First-principles data

SrGaGeH (P3m1), +2% biaxial strain in the (0001) plane | GGA-PBEsol | cell volume per atom 19.0 Å^3/atom
CaMg2As2 (P-3m1), at 1 GPa | DFT-LDA | cell volume per atom 22.0 Å^3/atom [experiment: CaMg2As2 (P-3m1) at ambient pressure: volume 23.26 Å³/atom (diffraction)]
Ti2InGe (#194) | MACE-MPA-0 (machine-learned potential) | cell volume per atom 19.2 Å^3/atom
Heusler ScNi2Sn (Fm-3m) | DFT-LDA | cell volume per atom 14.2 Å^3/atom [experiment: volume 15.10 Å³/atom (diffraction)]
Be2SeS (#115) | DFT-LDA | cell volume per atom 15.1 Å^3/atom
rock-salt calcium oxide | PET-MAD-S 1.6 (machine-learned potential) | cell volume per atom 13.8 Å^3/atom [experiment: volume 13.97 Å³/atom (293 K, diffraction)]
AlB2-type HfB2 (P6/mmm), at 2.5 GPa | GGA-PBEsol | cell volume per atom 9.7 Å^3/atom [experiment: HfB2 (P6/mmm) at ambient pressure: volume 9.90 Å³/atom (diffraction)]
tetra-auricupride (AuCu) | GGA-PBEsol | cell volume per atom 14.2 Å^3/atom [experiment: volume 14.39 Å³/atom (diffraction)]
B3 aluminum arsenide, -0.5% [111] uniaxial strain | GGA-PBEsol | cell volume per atom 22.8 Å^3/atom [experiment: unstrained AlAs (F-43m): volume 22.67 Å³/atom (diffraction)]
hexagonal diamond Si (P63/mmc) | rSCAN | cell volume per atom 20.1 Å^3/atom [experiment: Si (Fd-3m): volume 20.02 Å³/atom (diffraction)]
calcium cyanamide (#166) | PET-OMat-S (machine-learned potential) | cell volume per atom 14.9 Å^3/atom [experiment: volume 14.54 Å³/atom (diffraction)]
boron nitride (#216), (001) plane strained biaxially by -1.5% | GGA-PBEsol | cell volume per atom 5.7 Å^3/atom [experiment: unstrained BN (F-43m): volume 5.91 Å³/atom (diffraction)]
antiperovskite Sc3InN | GGA-PBEsol | cell volume per atom 17.2 Å^3/atom [experiment: volume 17.60 Å³/atom (diffraction)]
A15 trivanadium silicide | PW91 | cell volume per atom 13.0 Å^3/atom [experiment: volume 13.30 Å³/atom (diffraction)]
CaF2-type nickel disilicide, 4 GPa | r2SCAN meta-GGA | cell volume per atom 12.7 Å^3/atom [experiment: NiSi2 (Fm-3m) at ambient pressure: volume 13.17 Å³/atom (diffraction)]
Pt2Al3 (#164), 10 GPa | GGA-PBE | cell volume per atom 15.4 Å^3/atom
silica (#9) | MACE-MPA-0 (machine-learned potential) | cell volume per atom 15.8 Å^3/atom [experiment: volume 14.74 Å³/atom (diffraction)]
WRuRhAl (#99) | GGA-PBEsol | cell volume per atom 13.8 Å^3/atom
Cs2ClF (P4/mmm) | GGA-PBEsol | cell volume per atom 35.2 Å^3/atom
CaZnO2 (I41/amd) | GGA-PBEsol | cell volume per atom 11.7 Å^3/atom
lithium indium diselenide (#166) | GGA-PBEsol | cell volume per atom 21.1 Å^3/atom
vanadium aluminum carbide MAX phase | DFT-LDA | cell volume per atom 11.5 Å^3/atom
ScAgO2 (#194) | DFT-LDA | cell volume per atom 13.0 Å^3/atom
Pt (Fm-3m), -1.2% biaxial strain in the (001) plane | GFN1-xTB (tight binding) | cell volume per atom 17.2 Å^3/atom [experiment: unstrained Pt (Fm-3m): volume 15.08 Å³/atom (diffraction)]